Within DFT (PBEsol), Sr$_{4}$MoAlO$_{8}$ [Cmmm] (remark: doubtful: differences from other cells or methods may come from unequal k-meshes, smearings or other settings) is found to have a largest single-site spin moment (m$_{max}$) of 0.534 μB. Within HSE06+D3(BJ), VSn$_{2}$TaTe$_{2}$Se$_{6}$ [Pm] is found to have a largest single-site spin moment (m$_{max}$) of 1.866 μB. Within r2SCANh, a neutral Ge vacancy (next to 2 Ge and 2 Si) in SiGe [P-4m2] (64-atom cell) is found to have a largest single-site spin moment (m$_{max}$) of 0.155 μB. Within HSE06 hybrid DFT, a film with its surfaces parallel to the (100) planes of MnPd$_{2}$Ga (t$_{film}$ ≈ 8 Å, surface ∥ parent {110}_tet) is found to have a largest single-site spin moment (m$_{max}$) of 4.593 μB. Se substituting for I in CaI2 [R-3m] (1 in 24) was studied in BEEF-vdW (remark: doubtful: differences from other cells or methods may come from unequal k-meshes, smearings or other settings), where its largest single-site spin moment (m$_{max}$) equals 0.447 μB. Within HSE06 hybrid DFT, the neutral F vacancy (site 3 of 3) in KFeAgF$_{6}$ [C2] (27-atom host supercell) is found to have a largest single-site spin moment (m$_{max}$) of 4.208 μB. GdPS [Pnma] was studied in DFT (PBEsol), where its largest single-site spin moment (m$_{max}$) equals 6.942 μB. A neutral Mg vacancy in Mg2Zn5Te7 [Imm2] (28-atom cell) was studied in DFT-LDA, where its largest single-site spin moment (m$_{max}$) equals 0.000 μB. A (001) slab of GdNbO$_{4}$ (gadolinium niobate) [P2/c] (thickness t = 10.6 Å) was studied in DFT (PBEsol), where its largest single-site spin moment (m$_{max}$) equals 6.883 μB. Cs$_{2}$MnF$_{5}$ [P4/mmm] was studied in r2SCAN meta-GGA (remark: not the ground state), where its largest single-site spin moment (m$_{max}$) equals 3.439 μB. The (010) surface of Cs4RuO4 [C2/m] (13.2 Å film) was studied in BEEF-vdW, where its largest single-site spin moment (m$_{max}$) equals 1.274 μB. Within LDA+U, a (010) slab of K$_{2}$VCl$_{3}$F [Immm] (thickness t = 4.9 Å) (remark: not the ground state) is found to have a largest single-site spin moment (m$_{max}$) of 2.815 μB. Within DFT (PBEsol), a freestanding sheet of Mo$_{2}$VSe$_{5}$Te (remark: doubtful: the moment doesn't fit the electron count, so bands are partly filled on this k-mesh) is found to have a largest single-site spin moment (m$_{max}$) of 0.614 μB. Within revTPSS, the neutral In vacancy (site 2 of 2) in In$_{2}$GaAl$_{3}$P$_{6}$ [P3m1] (36-atom host supercell) is found to have a largest single-site spin moment (m$_{max}$) of 0.317 μB. A (001) slab of GdRuO$_{4}$ [P2$_{1}$/c] (thickness t = 3.6 Å) was studied in HSE06 hybrid DFT (remark: not the ground state), where its largest single-site spin moment (m$_{max}$) equals 6.895 μB. Within HSE03, a film with its surfaces parallel to the (10-10) planes of Rb$_{2}$LiCrI$_{6}$ (roughly 14 angstroms thick, using the ordered phase's crystallographic axes, outermost iodine atoms replaced by chlorine) is found to have a largest single-site spin moment (m$_{max}$) of 3.024 μB. Within HISS, a (010) slab of Ag$_{2}$MnCr$_{2}$S$_{6}$ [C2/m] (thickness t = 10.2 Å) is found to have a largest single-site spin moment (m$_{max}$) of 3.678 μB. Within BLYP, a film with its surfaces parallel to the (110) planes of Ti$_{3}$W$_{2}$Zn (~9 Å thick, outermost Ti replaced by V) (remark: doubtful) is found to have a largest single-site spin moment (m$_{max}$) of 0.451 μB. Within r2SCAN meta-GGA, a neutral H interstitial in AgBiW$_{2}$O$_{8}$ (silver bismuth tungstate) [I-4] (24-atom host supercell) (remark: doubtful: differences from other cells or methods may come from unequal k-meshes, smearings or other settings) is found to have a largest single-site spin moment (m$_{max}$) of 0.424 μB. P at the Mg position (site 1 of 2) in beta-magnesium molybdate [C2/m] (25% P doping) was studied in TASK (remark: doubtful: differences from other cells or methods may come from unequal k-meshes, smearings or other settings), where its largest single-site spin moment (m$_{max}$) equals 0.810 μB. ZnV$_{2}$O$_{4}$ [I4$_{1}$/amd] was studied in HSE06 hybrid DFT (remark: not the ground state), where its largest single-site spin moment (m$_{max}$) equals 1.660 μB. When ZnV2O4 (I41/amd) is measured, the ordered moment is 0.65 μB (for V, 1.8 K, neutron powder diffraction). Within r2SCAN meta-GGA, BaCoF$_{6}$ [R-3m] is found to have a largest single-site spin moment (m$_{max}$) of 3.474 μB. M'-type gadolinium tantalate was studied in optB88-vdW+U+SOC, where its largest single-site spin moment (m$_{max}$) equals 6.794 μB and its maximum absolute m$_{orb}$ over all atomic sites equals 0.009 μB. Within mTASK, the neutral Cs vacancy (next to 2 Br and 4 Cl) in ordered CsCl$_{0.75}$Br$_{0.25}$ [Pm-3m] (32-atom host supercell) is found to have a largest single-site spin moment (m$_{max}$) of 0.124 μB. Gd$_{3}$CuSnS$_{7}$ [P6$_{3}$] was studied in DFT (PBEsol), where its largest single-site spin moment (m$_{max}$) equals 6.919 μB. The neutral In vacancy in a sheet of InNbO$_{3}$ (30-atom host supercell) was studied in r2SCAN+rVV10 (remark: doubtful: differences from other cells or methods may come from unequal k-meshes, smearings or other settings), where its largest single-site spin moment (m$_{max}$) equals 0.163 μB. Within DFT-LDA, Na2ReI6 [P-31m] (remark: not the ground state) is found to have a largest single-site spin moment (m$_{max}$) of 2.043 μB. A freestanding sheet of CdI2-type cobalt bromide (layer count 1) was studied in HSE12, where its largest single-site spin moment (m$_{max}$) equals 2.687 μB. Na$_{4}$NpO$_{5}$ [I4/m] was studied in BLYP+U, where its largest single-site spin moment (m$_{max}$) equals 1.272 μB. Within rev-vdW-DF2, a freestanding sheet of PuOI [P4/nmm] (number of layers: 2) is found to have a largest single-site spin moment (m$_{max}$) of 4.996 μB. Within HSE06 hybrid DFT, the (110) surface of VO2 [Cmcm] (14.0 Å film) is found to have a largest single-site spin moment (m$_{max}$) of 1.607 μB. Within HSE12, a two-dimensional structure of FeCoTe4 [P2/m] (1 monolayer) is found to have a largest single-site spin moment (m$_{max}$) of 3.526 μB.